Calculated properties

At the LDA (VWN) level, CsCl-type PdAl shows a density of electronic states g(E) within roughly 0.2 eV on either side of the Fermi level of 0.321 states/eV per atom and a ⟨vF⟩ of 10.46 10⁵ m/s. According to GGA-PBEsol, the neutral Ge vacancy (5-fold site) in a sheet of Ge2PBr (with +2% equibiaxial in-plane strain applied to a 32-atom cell) has a vertical distance between the top and bottom atoms of 8.397 angstrom, a mean outward NN displacement Δr around the defect of 0.028 angstrom and a largest displacement of a host atom of 0.369 angstrom. According to r2SCAN meta-GGA, the (110) surface of MoRuSi [F-43m] (6.1 Å thick layer) has a mean NN distance of 2.428 angstrom, a film thickness measured between the outermost atomic centers of 4.060 angstrom and a shortest interatomic distance of 2.370 angstrom. According to GGA-PBEsol, the (110) surface of Ni (11.0 Å thick layer) has a total magnetic moment per atom of 0.65 μB/atom. Measurements on Na2SO4 (Fddd) find a volume of 12.67 Å³/atom (diffraction). According to GGA-PBEsol, thenardite (Na2SO4) has a volume per atom of 12.7 Å³/atom. According to DFT-LDA, La3SiI5 [P-1] (remark: doubtful: it includes the strain energy of another functional's geometry) has a formation energy from the elements of -1.53 eV/atom. At the GGA-PBEsol level, Pb2Si2Ge3C [Fmm2] (remark: doubtful: the cell and its end members may not have kept one structure) shows an energy relative to the composition-weighted average of PbSiGe2 and PbSiC2 in their P-4m2 forms of 76.17 meV atom⁻¹. At the SevenNet-l3i5+D3(BJ) (machine-learned potential) level, Ga-site Si (site 4 of 4) in Ga4Te2SeS [P3m1] (1 of 16 replaced) shows a substitutional energy of 0.53 eV.